Simulation summary

* MgZn$_{4}$Se$_{2}$Te$_{3}$ (No. 119), keeping the MgCd$_{4}$Se$_{2}$Te$_{3}$ lattice: PBEsol mean distance to the nearest neighbour 2.710 Å, mean distance from the Zn site to its 4 nearest neighbours 2.730 Å
* CsKHfF$_{6}$ (No. 156): PET-MAD-S 1.6 (machine-learned potential) lowest optical phonon at the zone centre (negative if imaginary) -32.41 cm⁻¹
* LiLaPbP$_{2}$ (No. 47), (001)-plane biaxial strain: -2.25%: MS2 density of states within about 0.2 eV of the Fermi level 0.258 states/eV per atom
* ordered AlSe$_{0.75}$S$_{0.25}$ (No. 156): PBEsol+D3 volume 23 Å³ per atom
* CaFeV$_{3}$O$_{8}$ (No. 36): PBE+U lattice constant a 6.165 Å, lattice constant b 10.68 Å, lattice constant c 9.263 Å
* Sc$_{2}$GaN$_{3}$ (No. 164): PBE electron effective mass 0.39 electron masses
* B20 CoGe, pressurized to 20 GPa: PBE lattice constant a 4.483 Å, density 9.696 g/cm³, mean distance to the nearest neighbour 2.338 Å, shortest distance from Ge to its first shell of neighbours 2.338 Å, longest distance from Ge to its first shell of neighbours 2.778 Å, change in volume -9.235 %; vs measured: CoGe (Ni3Sn4 type, C2/m) at ambient pressure: density 8.24 g/cm³ (pycnometric); CoGe (cubic B20 (FeSi type), P213) at ambient pressure: a = 4.631 Å (powder, earlier published value)
* TiSi (No. 216), pressurized to 12 GPa: MACE-MPA-0 (machine-learned potential) volume 21 Å³ per atom
* MnCl$_{2}$, free-standing 2D crystal: MACE-MPA-0 (machine-learned potential) (remark: not the ground state) mean in-plane Young's modulus of the sheet 20.77 N/m
* CsTe$_{2}$O$_{6}$ (No. 166): rSCAN (remark: doubtful: it includes the strain energy of another functional's geometry) formation energy -1.4 eV per atom
* As2 Cd1 Pt1 (R3m, #160): PBEsol density of states within about 0.2 eV of the Fermi level 0.535 states/eV per atom, mean Fermi velocity 5.937 10⁵ m/s
* Zn$_{2}$SiO$_{4}$ (No. 122): PBEsol energy relative to the Pbam structure -113.1 meV/atom
* GaTaC$_{2}$ (No. 156): PBE volume 14 Å³ per atom
* ZrTaAlC (P63mc): PBE (remark: doubtful) energy relative to the P-3m1 order -38.35 meV/atom
* KLiNb$_{2}$O$_{6}$ (No. 146): PBEsol (remark: doubtful: it includes the strain energy of another functional's geometry) formation energy -2.6 eV per atom
* SnNbO3 (Pm-3m): MACE-MPA-0 (machine-learned potential) shear modulus (Hill average) 44.82 GPa, Young's modulus (Hill average) 124.7 GPa, elastic constant C11 283.2 GPa, elastic constant C12 144.3 GPa, elastic constant C44 33.19 GPa, Poisson's ratio (Hill average) 0.391
* Cu$_{2}$PbSnTe$_{4}$ (No. 82): SevenNet-0 (machine-learned potential) bulk modulus 36 GPa
* stannite Cu$_{2}$MnSnSe$_{4}$, +5.4% [001]/[100] shear strain: PBE magnetic moment 0.6 μB per atom
* ordered In$_{0.25}$Al$_{0.75}$N (No. 156): GW (G0W0 from PBEsol) calculated smallest direct gap 2.462 eV
* GeWO$_{5}$ (No. 6): MACE-MPA-0 (machine-learned potential) lowest optical phonon at the zone centre (negative if imaginary) 77.88 cm⁻¹
* ordered Mg$_{0.5}$Zn$_{0.5}$O (No. 166), (0001)-plane biaxial strain: +1.2%: CHGNet 0.3.0 (machine-learned potential) energy relative to the unstrained cell 2.525 meV/atom, mean in-plane stress, positive in tension 3.319 GPa
* W$_{2}$MoO$_{9}$ (No. 123), pressurized to 3 GPa: PBE lattice constant a 3.813 Å, lattice constant c 11.44 Å, density 6.067 g/cm³, mean distance to the nearest neighbour 1.905 Å, shortest distance from W to its first shell of neighbours 1.907 Å, longest distance from W to its first shell of neighbours 1.911 Å
* ZrO2 (Pca21), -1.5% biaxial strain in the (001) plane: PBEsol (remark: without LO-TO splitting) highest zone-center phonon 733 cm⁻¹; vs measured: unstrained ZrO2 (monoclinic, P21/c): highest zone-centre phonon 757 cm⁻¹ (highest Raman-active mode, Raman spectroscopy)
* CeO (No. 160), pressurized to 3 GPa: MACE-MPA-0 (machine-learned potential) (remark: not the ground state; doubtful) volume 19 Å³ per atom
* Ga6AlSb7 (R3m), +2.4% uniaxial strain along [0001], other dimensions held: PBE mean distance to the nearest neighbour 2.706 Å, shortest distance from Sb to its first shell of neighbours 2.706 Å, longest distance from Sb to its first shell of neighbours 2.743 Å
* 1T-HfSe$_{2}$ (No. 164), +2.4% [11$\bar{2}$0]/[0001] shear strain: MACE-MPA-0+D3(BJ) (machine-learned potential) energy relative to the unstrained cell 0.576 meV/atom, shear stress 0.324 GPa
* HfTiOs$_{2}$As$_{2}$ (No. 38), (100)-plane biaxial strain: +0.5%: PET-OMat-S (machine-learned potential) volume 16 Å³ per atom
* Sn$_{5}$Si$_{9}$ (No. 44): MACE-MPA-0 (machine-learned potential) shear modulus (Hill average) 20.57 GPa, Young's modulus (Hill average) 56.23 GPa
* RuCoSi$_{2}$ (No. 123), pressurized to 6 GPa: LDA density of states within about 0.2 eV of the Fermi level 0.447 states/eV per atom
* Be$_{3}$CoO$_{4}$ (No. 121): PET-OMat-S (machine-learned potential) shear modulus (Hill average) 97.35 GPa, Young's modulus (Hill average) 246.0 GPa, elastic constant C11 262.6 GPa, elastic constant C12 125.3 GPa, elastic constant C13 133.9 GPa, elastic constant C33 249.2 GPa
* cubic double perovskite Sr$_{2}$NiWO$_{6}$: PBEsol formation energy -2.4 eV per atom
* CSiO$_{4}$ (No. 164): PBEsol (remark: doubtful) electron effective mass 0.46 electron masses